| compound | space group | system | functional | remark | result | expt. |
|---|---|---|---|---|---|---|
| monoclinic Ge4SSeTe2 | #6 | - | optB88-vdW | - | frequency of the lowest Γ-point optical mode (negative values denote imaginary frequencies) 32.62 1/cm | - |
| tetragonal ScGaIn2N4 | #82 | +2.4% biaxial strain in the (100) plane, other dimensions held | DFT-PBE | - | calculated Eg 1.5 eV | - |
| BaTiGe | P4/nmm | - | revPBE | - | DOS within ~0.2 eV of EF 1.198 states/eV per atom | - |
| monoclinic SnPbSSe | #6 | - | rev-vdW-DF2 | - | cell volume per atom 27 A^3/atom | - |
| rhombohedral Zn5Mg3Se2Te6 | #160 | - | DFT (LDA) | - | cell volume per atom 27 A^3/atom | - |
| PbO | - | 2D form, +0.5% biaxial strain in its plane | DFT-PBE | - | frequency of the lowest Γ-point optical mode (negative values denote imaginary frequencies) 75.53 1/cm | - |
| monoclinic ordered RuGe0.5Si0.5 | #4 | +1% biaxial strain in the (001) plane | PET-OMat-S (machine-learned potential) | - | energy difference ΔE with respect to the unstrained lattice 1.804 meV per atom; ⟨σ∥⟩ (tension positive) 2.057 GPa | - |
| Ag2TeO3 | C2/m | -2% uniaxial strain along [100] | DFT-PBEsol | - | d_max from Ag to its first coordination shell 2.447 Å; avg. transverse strain εT 0.774 % | - |
| orthorhombic ordered Si0.5Ge0.5 | #51 | -3% biaxial strain in the (010) plane, other dimensions held | rSCAN | - | energy difference ΔE with respect to the unstrained lattice 27.82 meV per atom; ⟨σ∥⟩ (tension positive) -7.348 GPa | - |
| tetragonal Bi3La2Ba3 | #115 | on the lattice of Ba3Ca2Bi3 | DFT-PBE | - | DOS within ~0.2 eV of EF 1.262 states/eV per atom | - |
| Ba2FeNbO6 | Fm-3m | - | DFT-PBEsol | - | cell volume per atom 13 A^3/atom | - |
| alpha-GeSe | - | +1% biaxial strain in the (100) plane | rVV10 | - | calculated minimum direct energy gap 0.932 eV | unstrained GeSe (Pnma): smallest direct gap = 1.15 eV (single crystal, room-temperature absorption) |
| orthorhombic ordered Cu3Sn0.5Si0.5 | #25 | - | DFT-PBE | - | calculated Eg 0.0 eV | - |
| cubic BiSb | #225 | - | DFT (LDA) | - | formation enthalpy 0.0 eV atom⁻¹ | - |
| cubic HgRu3C | #221 | -2% uniaxial strain along [110] | rev-vdW-DF2 | doubtful | total magnetic moment per atom 0.0 μ_B/atom | - |
| CdCuCl4 | I-4 | - | DFT-PBEsol | doubtful | hole conductivity effective mass (directional harmonic mean) 4.163 m₀ | - |
| CuS | P42/mmc | - | DFT-PBEsol | - | crystal density 4.555 g/cm³; average distance from each atom to its closest neighbor 2.266 Å; unit-cell parameter a 3.430 Å; cell length c 5.926 Å; mean distance between the sulfur site and the 4 closest atoms 2.266 Å | CuS (hexagonal, P63/mmc): density = 4.6 g/cm³ (298 K) |
| SrBi2O6 | P-31m | - | DFT-PBEsol | - | unit-cell parameter a 5.568 Å; cell length c 5.346 Å; crystal density 6.960 g/cm³; average distance from each atom to its closest neighbor 2.165 Å | a = 5.541, c = 5.34 Å (diffraction) |
| orthorhombic NbTiCa2O6 | #25 | - | DFT-PBEsol | - | crystal density 4.335 g/cm³; average distance from each atom to its closest neighbor 2.039 Å; unit-cell parameter a 3.930 Å; cell length b 7.854 Å; cell length c 3.933 Å; mean distance between the titanium site and the 5 closest atoms 1.946 Å | - |
| GaAlN2 | Cm | - | DFT-r2SCAN | - | hole conductivity effective mass (directional harmonic mean) 0.661 m₀ | - |
| WCu2S4 | - | 2D form, +2% uniaxial strain in its plane, at right angles to a shortest lattice vector | DFT-PBEsol | - | electron effective mass m* 1.25 m₀ | - |
| PtZrS2Se2 | - | 2D form, +1.5% biaxial strain in its plane | GFN1-xTB (tight binding) | doubtful: this method may have relaxed the cell to another structure than the given one | hole conductivity effective mass (directional harmonic mean) 1.487 m₀; energy difference ΔE with respect to the unstrained lattice 2.643 meV per atom; mean in-plane 2D stress (positive = tensile) 0.742 N/m | - |
| BaPbHf2O6 | P4/mmm | +1.6% biaxial strain in the (001) plane, other dimensions held | DFT-PBEsol | - | electron effective mass m* 0.43 m₀ | - |
| orthorhombic Al2In2Ca | #44 | - | SevenNet-l3i5 (machine-learned potential) | without LO-TO splitting | highest-frequency Γ mode without LO–TO splitting 291 1/cm | - |
| monoclinic SnCuIn2 | #12 | at 2 GPa | DFT-PBE | - | DOS within ~0.2 eV of EF 0.381 states/eV per atom; mean magnitude of the group velocity on the Fermi surface 11.26 10⁵ m/s | - |
| cubic SbNi6PO12 | #216 | - | PBE+U | - | formation enthalpy -1.5 eV atom⁻¹ | - |
| hexagonal FeMnIn2O6 | #187 | - | PET-OMat-S (machine-learned potential) | - | compression modulus 160 GPa | - |
| tetragonal TiBaO3 | - | - | DFT-PBEsol | - | electron effective mass m* 0.60 m₀ | electron mass = 6.5 m_e (n-type) |
| Ge2SbGaTe5 | P3m1 | +0.75% biaxial strain in the (0001) plane | rev-vdW-DF2 | - | unit-cell parameter a 4.226 Å; cell length c 16.62 Å; crystal density 6.295 g/cm³; average distance from each atom to its closest neighbor 2.936 Å; minimum first-shell coordination distance d_min of Ga 2.794 Å; d_max from Ga to its first coordination shell 3.097 Å | - |
| tetragonal WRuO5 | #129 | - | MACE-MPA-0 (machine-learned potential) | doubtful: it relaxed to a cell whose proportions differ from the given one's by over 8% | Voigt–Reuss–Hill shear modulus 39.10 GPa; E_VRH 102.2 GPa; maximum zone-centre vibrational frequency of the computational cell 1013 1/cm; total-energy difference E − E(ordered I4mm) -70.25 meV per atom; VRH Poisson's ratio 0.307 | - |
| orthorhombic TaSi3C2Ge2 | #35 | at 5 GPa | DFT-r2SCAN | - | unit-cell parameter a 6.621 Å; cell length b 7.457 Å; cell length c 4.737 Å; crystal density 6.170 g/cm³; average distance from each atom to its closest neighbor 2.031 Å; mean distance between the tantalum site and the 4 closest atoms 2.385 Å | - |
| CsI | Fm-3m | +3% biaxial strain in the (001) plane | DFT-PBEsol | - | calculated Eg 3.8 eV | unstrained CsI (phase not stated): band gap = 6.2 eV (Tl-activated, approximate) |